Simulation summary

## Al6Pt5 in #71
MACE-MPA-0 (machine-learned potential) results
mean atomic volume: 15.3 Å³/atom

## C4H10N4S2 in #14
r2SCAN+D3(BJ)-ATM results
mean atomic volume: 9.8 Å³/atom

## Hg2Mg3S4Se in #160
SevenNet-0 (machine-learned potential) results
mean atomic volume: 25.4 Å³/atom

## Mo3S4Te2 in #156, -3% (0001) biaxial strain
PET-OMat-S+D3(BJ) (machine-learned potential) results
mean atomic volume: 19.0 Å³/atom

## RbCuWO4 in I-4
PBEsol results
mean atomic volume: 18.5 Å³/atom

## CuNi2 in #164, +1.5% (0001) biaxial strain
PBEsol results
mean atomic volume: 10.9 Å³/atom

## CrF2Sn2Te2 in #115, +1.5% (001) biaxial strain
PET-OMat-S (machine-learned potential) results
remark: not the ground state
mean atomic volume: 23.3 Å³/atom

## BiF8NaNi2 in #97
PBE+U results
mean atomic volume: 13.2 Å³/atom

## Pt3V2Zn in #123
rev-vdW-DF2 results
mean atomic volume: 14.2 Å³/atom

## gamma-GaSe in R3m
HSE06+D3 results
mean atomic volume: 24.9 Å³/atom
experiment: GaSe (P63/mmc): volume = 24.24 Å³/atom (diffraction)

## AsO16P2SbSc4 in #71, uniaxial [010] strain of -1.2%
PBEsol results
mean atomic volume: 10.3 Å³/atom

## Ti2Bi in I4/mmm, at 6 GPa
PET-OMat-S (machine-learned potential) results
mean atomic volume: 19.4 Å³/atom

## AsBa2Ge2P3 in #5, uniaxial [001] strain of -0.8%
vdW-DF-C09 results
mean atomic volume: 25.9 Å³/atom

## In6AsN5 in P31m
HSE06 results
mean atomic volume: 17.1 Å³/atom

## As2BiLa4Te in #65
r2SCAN results
mean atomic volume: 32.6 Å³/atom

## BIr in #63, +3% (010) biaxial strain
r2SCAN results
mean atomic volume: 11.9 Å³/atom